Computed values

Calculations on AgCdInSe3 (Cm) with PET-OMat-S (machine-learned potential) yield an atomic volume of 29.3 Å³/atom.
With r2SCAN+D3(BJ), we obtain for Zr4Te7Se (P3m1) an atomic volume of 30.3 Å³/atom.
With SCAN, we obtain for ordered NiGa0.5Al0.5 (Fm-3m) an atomic volume of 11.6 Å³/atom.
With DFT-LDA, we obtain for nickel monogermanide (Pmmn) an atomic volume of 12.3 Å³/atom. When NiGe (Pnma) is measured, the volume is 13.40 Å³/atom (diffraction).
With WC, we obtain for In2Ga2BN5 (I-4m2) a formation enthalpy of -0.34 eV/atom.
Calculations on YMn2SiP (I4mm) with PBEsol+DMFT yield a largest long-lived d-shell local moment in the paramagnetic state of 1.911 μB and a maximum short-time (τ = 0) d-shell moment of 2.590 μB.
Calculations on Rb2PtC2 (P-3m1) with rSCAN yield an atomic volume of 26.3 Å³/atom. In experiments on it, the volume is 26.08 Å³/atom (diffraction).
Calculations on BaRhCl6 (R-3m) with AM05+SOC yield a near-Fermi-level density of states (DOS, window half-width ≈ 0.2 eV) of 0.800 states/eV per atom, a maximum local spin moment of 0.098 μB and a maximum magnitude of the site-projected orbital moment of 0.031 μB.
With r2SCAN meta-GGA, we obtain for ordered LaCu2Zn0.5Hg1.5 (C222) a near-Fermi-level density of states (DOS, window half-width ≈ 0.4 eV) of 0.599 states/eV per atom, an isotropic shear modulus μ (Hill approximation) of 19.24 GPa, a Hill-averaged Young's modulus of 53.48 GPa, a highest Γ-point phonon frequency of the simulation cell of 217.4 1/cm, a VRH Poisson's ratio of 0.390 and a polycrystalline longitudinal sound velocity of 3.296 km s⁻¹.
Calculations on rhombohedral scandium trifluoride (R-3c) with PET-MAD-S 1.6 (machine-learned potential) yield an atomic volume of 16.3 Å³/atom. Experimentally, ScF3 (Pm-3m) has a volume of 16.15 Å³/atom (300 K, diffraction).
Calculations on La2SSeH2 (P-3m1) with r2SCAN meta-GGA yield an average ε∞ of 6.963, a directionally averaged long-wavelength refractive index of 2.639 and an extraordinary minus ordinary refractive index of -0.052.
Calculations on Cs2SrPb2Se2S2 (C2/m) with r2SCAN meta-GGA yield a formation enthalpy of -1.31 eV/atom.